Computed values

| Formula | Space group | Case | Functional | Remark | Result | lab value |
|---|---|---|---|---|---|---|
| Zr2HF | P-4m2 | under an applied pressure of 6 GPa | GGA-PBE | - | electronic density of states near the Fermi level (within about 0.2 eV) 0.439 states/eV per atom; mean Fermi velocity ⟨vF⟩ 3.375 10⁵ m/s | - |
| VN | P-6m2 | constrained to the TaN lattice | GGA-PBE | doubtful | electronic density of states near the Fermi level (within about 0.2 eV) 0.194 states/eV per atom | - |
| ordered In0.5Ga0.5P0.5Sb0.5 | P3m1 | - | LDA+SOC | - | electronic density of states near the Fermi level (within about 0.2 eV) 0.159 states/eV per atom; mean Fermi velocity ⟨vF⟩ 3.353 10⁵ m/s | - |
| α-WSi2 | - | ε_biax = -2.25% in the (100) plane | LDA+SOC | - | electronic density of states near the Fermi level (within about 0.2 eV) 0.097 states/eV per atom | - |
| CaTaO3 | Pm-3m | +1.5% uniaxial strain along [110] | WC | - | electronic density of states near the Fermi level (within about 0.2 eV) 0.228 states/eV per atom | - |
| α-TiO | C2/m | ε_biax = +2% in the (001) plane | revTPSS | - | electronic density of states near the Fermi level (within about 0.2 eV) 0.328 states/eV per atom | - |
| Al2SbCl | R-3m | constrained to the In2SbCl lattice | GGA-PBEsol | - | electronic density of states near the Fermi level (within about 0.2 eV) 0.431 states/eV per atom; mean Fermi velocity ⟨vF⟩ 5.015 10⁵ m/s | - |
| IrCoAl4 | Cmmm | -1.5% strain applied along the [100] axis | GGA-PBE | - | electronic density of states near the Fermi level (within about 0.2 eV) 0.426 states/eV per atom | - |
| NbTa2O6 | P-3m1 | -2.4% biaxial strain in the (0001) plane | revPBE | - | electronic density of states near the Fermi level (within about 0.2 eV) 1.011 states/eV per atom | - |
| TiSeTe | P-6m2 | - | DFT-LDA | - | electronic density of states near the Fermi level (within about 0.2 eV) 0.613 states/eV per atom | - |
| gamma-TiCu | P4/nmm | - | DFT-LDA | - | electronic density of states near the Fermi level (within about 0.2 eV) 0.573 states/eV per atom; mean Fermi velocity ⟨vF⟩ 4.176 10⁵ m/s | - |
| NiAs-type ZrTe | P63/mmc | - | GGA-PBEsol | - | electronic density of states near the Fermi level (within about 0.2 eV) 0.317 states/eV per atom; E − E(Pnma) 8.05 meV atom⁻¹ | - |
| hexagonal close-packed Ru | - | under an applied pressure of 8 GPa | GGA-PBEsol | - | electronic density of states near the Fermi level (within about 0.2 eV) 0.769 states/eV per atom | - |
| SbVTe4 | - | nanosheet | GGA-PBEsol | - | electronic density of states near the Fermi level (within about 0.2 eV) 0.530 states/eV per atom; spin polarisation of the electronic states near the Fermi level 39.86 %; largest atomic spin magnetic moment 1.201 μ_B | - |
| CuO | P42/mmc | +1% strain applied along the [110] axis | GGA-PBEsol | - | electronic density of states near the Fermi level (within about 0.2 eV) 0.559 states/eV per atom; mean Fermi velocity ⟨vF⟩ 2.968 10⁵ m/s | - |
| Ba2FeNbO6 | P4/mmm | ε_biax = -3% in the (001) plane | LDA+U | not the ground state | electronic density of states near the Fermi level (within about 0.2 eV) 0.070 states/eV per atom; spin polarisation of the electronic states near the Fermi level -11.75 %; largest atomic spin magnetic moment 4.187 μ_B | - |
| FeSe | P4/nmm | - | DFT-LDA | doubtful | electronic density of states near the Fermi level (within about 0.2 eV) 0.724 states/eV per atom; mean Fermi velocity ⟨vF⟩ 2.603 10⁵ m/s | - |
| fcc Fe | Fm-3m | - | GGA-PBE | - | electronic density of states near the Fermi level (within about 0.2 eV) 1.469 states/eV per atom; mean Fermi velocity ⟨vF⟩ 3.754 10⁵ m/s; spin polarisation of the electronic states near the Fermi level 13.95 %; largest atomic spin magnetic moment 1.027 μ_B | ordered moment 0.7 μB (γ, for Fe, neutron diffraction) |
| HfZr | P-6m2 | - | WC | - | electronic density of states near the Fermi level (within about 0.2 eV) 0.910 states/eV per atom; mean Fermi velocity ⟨vF⟩ 3.109 10⁵ m/s | - |
| WMo2 | Fmmm | - | DFT-LDA | - | electronic density of states near the Fermi level (within about 0.2 eV) 0.542 states/eV per atom; mean Fermi velocity ⟨vF⟩ 7.938 10⁵ m/s | - |
| alpha′-Ag3In | Pm-3m | +1% biaxial strain in the (110) plane | GGA-PBEsol | - | electronic density of states near the Fermi level (within about 0.2 eV) 0.290 states/eV per atom; mean Fermi velocity ⟨vF⟩ 12.33 10⁵ m/s; energy relative to the unstrained structure 1.869 meV atom⁻¹; average in-plane normal stress (+ tensile, − compressive) 1.648 GPa | - |
| EuMg2Sb2 | P-3m1 | under an applied pressure of 6 GPa | r2SCAN meta-GGA | doubtful | electronic density of states near the Fermi level (within about 0.2 eV) 0.204 states/eV per atom; spin polarisation of the electronic states near the Fermi level 96.07 % | - |
| Fe2Co4SbSi | R-3m | - | GGA-PBE | doubtful | electronic density of states near the Fermi level (within about 0.2 eV) 0.610 states/eV per atom | - |
| Zr6MnTe2 | P-62m | ε_biax = +3% in the (10-10) plane | GGA-PBE | - | electronic density of states near the Fermi level (within about 0.2 eV) 0.819 states/eV per atom; spin polarisation of the electronic states near the Fermi level -10.27 %; largest atomic spin magnetic moment 1.762 μ_B; energy relative to the unstrained structure 18.31 meV atom⁻¹; average in-plane normal stress (+ tensile, − compressive) 4.382 GPa | - |
| CoNiB2 | P4/mmm | - | DFT-LDA | - | electronic density of states near the Fermi level (within about 0.2 eV) 0.615 states/eV per atom; mean Fermi velocity ⟨vF⟩ 3.122 10⁵ m/s; spin polarisation of the electronic states near the Fermi level 8.65 %; largest atomic spin magnetic moment 0.398 μ_B | - |
| CsBaSb4 | Pm | ε_biax = +1% in the (100) plane | GGA-PBE | - | electronic density of states near the Fermi level (within about 0.2 eV) 0.313 states/eV per atom; energy relative to the unstrained structure 0.872 meV atom⁻¹; average in-plane normal stress (+ tensile, − compressive) 0.324 GPa | - |
| La2Co3 | Cmce | +3% strain along the [100] axis, no transverse cell relaxation | r2SCAN meta-GGA | - | electronic density of states near the Fermi level (within about 0.2 eV) 0.816 states/eV per atom; spin polarisation of the electronic states near the Fermi level -19.99 %; largest atomic spin magnetic moment 1.671 μ_B | unstrained La2Co3 (Cmce): ordered moment 0.35 μB (powder, for Co, neutron diffraction) |
| ScIn3B3 | R3m | +4.5% biaxial strain in the (0001) plane | GGA-PBE | - | electronic density of states near the Fermi level (within about 0.2 eV) 0.381 states/eV per atom | - |
| SrZrPd4Si4 | P4mm | - | GGA-PBE | - | electronic density of states near the Fermi level (within about 0.2 eV) 0.530 states/eV per atom | - |
| α-Zr | P63/mmc | - | GGA-PBEsol | - | electronic density of states near the Fermi level (within about 0.2 eV) 1.024 states/eV per atom; mean Fermi velocity ⟨vF⟩ 2.888 10⁵ m/s | - |
| AlTaSe2Te2 | - | nanosheet, -3% uniaxial strain along the shortest lattice vector | GGA-PBEsol | - | electronic density of states near the Fermi level (within about 0.2 eV) 0.249 states/eV per atom; uniaxial stress (tension positive) -1.744 N/m | - |
| NaVS2 | P-3m1 | - | GGA-PBE | - | electronic density of states near the Fermi level (within about 0.2 eV) 1.077 states/eV per atom; mean Fermi velocity ⟨vF⟩ 0.782 10⁵ m/s; spin polarisation of the electronic states near the Fermi level 100 %; largest atomic spin magnetic moment 1.786 μ_B; E − E(R3m) -9.08 meV atom⁻¹ | - |